{"formula": "Li₂PdO₂", "sg": "Immm, orthorhombic", "case": "(0 1 0)-oriented surface, film 7.6 angstroms in thickness", "xc": "PBEsol", "calculated lowest direct bandgap [eV]": 1.192}
{"formula": "BiSb", "sg": "R3m", "case": "(11-20) surface, 9.0 Å film", "xc": "HSE06@PBE", "calculated lowest direct bandgap [eV]": 0.581}
{"formula": "PbSnTe₂", "sg": "R-3m, rhombohedral", "case": "(11-20)-oriented surface, film 8.9 angstroms in thickness", "xc": "PBE", "calculated lowest direct bandgap [eV]": 0.664}
{"formula": "Ga₂AlAs₃", "sg": "Imm2, orthorhombic", "case": "(0 1 0)-oriented surface, film 12.1 angstroms in thickness", "xc": "PBE0@PBE", "calculated lowest direct bandgap [eV]": 2.690}
{"formula": "wurtzite zinc telluride", "xc": "HSE06", "calculated lowest direct bandgap [eV]": 2.049, "experimental value": "ZnTe (P63mc): band gap 2.3 eV (nanostructure, micro-photoluminescence of single nanowires at room temperature)"}
{"formula": "InGaPAs", "sg": "Cm, monoclinic", "case": "(0 1 0)-oriented surface, film 6.1 angstroms in thickness", "xc": "PBEsol", "calculated lowest direct bandgap [eV]": 0.635}
{"formula": "HfS₃ (hafnium trisulfide)", "sg": "P2₁/m, monoclinic", "xc": "optB88-vdW", "calculated lowest direct bandgap [eV]": 1.146, "experimental value": "HfS3 (monoclinic ZrSe3-type, P21/m): smallest direct gap 2.3 eV (nanostructure, UV-vis-NIR absorption)"}
{"formula": "Li₄NCl", "sg": "R-3m, rhombohedral", "case": "(11-20)-oriented surface, film 5.4 angstroms in thickness", "xc": "revPBE", "calculated lowest direct bandgap [eV]": 1.724}
{"formula": "rhombohedral tungsten disulfide", "case": "sheet, 1L", "xc": "HSE06@PBE", "calculated lowest direct bandgap [eV]": 2.446, "experimental value": "bulk WS2 (3R, R3m): smallest direct gap 2.06 eV (77 K, A exciton transition energy, exciton binding not added)"}
{"formula": "Sr₃As₄", "sg": "Fdd2, orthorhombic", "case": "(0 1 0)-oriented surface, film 13.3 angstroms in thickness", "xc": "HSE06@PBE", "calculated lowest direct bandgap [eV]": 1.321}
{"formula": "2H-tungsten ditelluride", "sg": "P6₃/mmc, hexagonal", "xc": "LDA", "calculated lowest direct bandgap [eV]": 0.983}
{"formula": "InGaAsSb", "sg": "R3m", "case": "(11-20) surface, 8.5 Å film", "xc": "r2SCAN+SOC", "calculated lowest direct bandgap [eV]": 1.125}
{"formula": "Hg₂SiO₄", "sg": "Fddd, orthorhombic", "xc": "HSE06@PBE", "calculated lowest direct bandgap [eV]": 2.905}
{"formula": "Bi₂OS₂", "sg": "P4/nmm, tetragonal", "case": "sheet, 1L", "xc": "r2SCAN+D3(BJ)", "calculated lowest direct bandgap [eV]": 1.169, "experimental value": "Bi2OS2 (P4/nmm): optical gap 0.99 eV (from a Tauc plot that assumes a direct transition, at an unstated temperature, by diffuse reflectance, on a powder)"}
{"formula": "NbVO₅", "sg": "Cm, monoclinic", "case": "(0 1 0)-oriented surface, film 7.4 angstroms in thickness", "xc": "HSE06", "calculated lowest direct bandgap [eV]": 3.416}
{"formula": "YSc₂In₂N₅", "sg": "Imm2, orthorhombic", "case": "(0 1 0)-oriented surface, film 9.2 angstroms in thickness", "xc": "r2SCAN", "calculated lowest direct bandgap [eV]": 1.393}
{"formula": "α-quartz germanium dioxide", "sg": "P3₂21, trigonal", "case": "(0001)-oriented surface, film 5.6 angstroms in thickness", "xc": "LDA", "calculated lowest direct bandgap [eV]": 2.139, "experimental value": "bulk GeO2 (hexagonal, quartz type, P3121): band gap 6.6 eV"}
{"formula": "ordered GaP₀.₅As₀.₅", "sg": "P3m1, trigonal", "case": "(11-20)-oriented surface, film 5.9 angstroms in thickness", "xc": "PBEsol", "calculated lowest direct bandgap [eV]": 1.331, "experimental value": "GaP0.5As0.5 (alloy, F-43m): smallest direct gap 2.04 eV (polycrystal, 1e+17 carriers per cm³, 300 K, electroreflectance)"}
{"formula": "schiavinatoite (BNbO₄)", "case": "(1 1 0)-oriented surface, film 8.9 angstroms in thickness", "xc": "HSE06@PBE", "calculated lowest direct bandgap [eV]": 4.694}
{"formula": "sphalerite-type cadmium telluride", "xc": "PBE+D3", "calculated lowest direct bandgap [eV]": 0.585, "experimental value": "band gap 1.5 eV (zinc blende)"}
{"formula": "WCrO₆", "sg": "P4/n, tetragonal", "case": "sheet, thickness of 2 layers", "xc": "HSE06", "remark": "doubtful", "calculated lowest direct bandgap [eV]": 0.789}
{"formula": "Pb5SeTe4", "sg": "C2/m", "xc": "HSE06", "calculated lowest direct bandgap [eV]": 1.194}
{"formula": "wurtzite beryllium selenide", "case": "(11-20)-oriented surface, film 14.6 angstroms in thickness", "xc": "HSE03", "calculated lowest direct bandgap [eV]": 3.797, "experimental value": "bulk BeSe (zincblende, F-43m): smallest direct gap 5.5 eV (direct gap at zone centre)"}
{"formula": "GaN (gallium nitride)", "case": "(110) film, slab thickness of about 8 Å", "xc": "PBEsol", "calculated lowest direct bandgap [eV]": 1.734}
{"formula": "GeTe (germanium telluride)", "case": "(11-20) film, slab thickness of about 13 Å", "xc": "RPBE", "calculated lowest direct bandgap [eV]": 0.776}
{"formula": "ordered Sn₀.₅Si₀.₅O₂", "sg": "Cmmm, orthorhombic", "case": "(0 1 0)-oriented surface, film 9.8 angstroms in thickness", "xc": "HSE06@PBE", "calculated lowest direct bandgap [eV]": 2.990}
{"formula": "BaZnF4", "sg": "Cmc21", "case": "(010) surface, 21.8 Å film", "xc": "PBEsol", "calculated lowest direct bandgap [eV]": 4.679}
{"formula": "TiSiO₄ (titanium orthosilicate)", "sg": "Cmmm, orthorhombic", "xc": "PBE", "calculated lowest direct bandgap [eV]": 1.124}
{"formula": "KNaF2", "sg": "R-3m", "case": "(11-20) surface, 8.7 Å film", "xc": "PBEsol", "calculated lowest direct bandgap [eV]": 4.828}
{"formula": "ordered Ge₀.₂₅Si₀.₇₅", "sg": "R3m, rhombohedral", "xc": "HSE06", "calculated lowest direct bandgap [eV]": 1.838}
{"formula": "SnGeSeTe", "sg": "R3m, rhombohedral", "xc": "HSE06@PBE", "calculated lowest direct bandgap [eV]": 0.632}
{"formula": "orthorhombic silver indium sulfide", "case": "(0 1 0)-oriented surface, film 16.3 angstroms in thickness", "xc": "WC", "calculated lowest direct bandgap [eV]": 0.859, "experimental value": "bulk AgInS2 (Pna21): band gap 1.94 eV (powder, diffuse reflectance)"}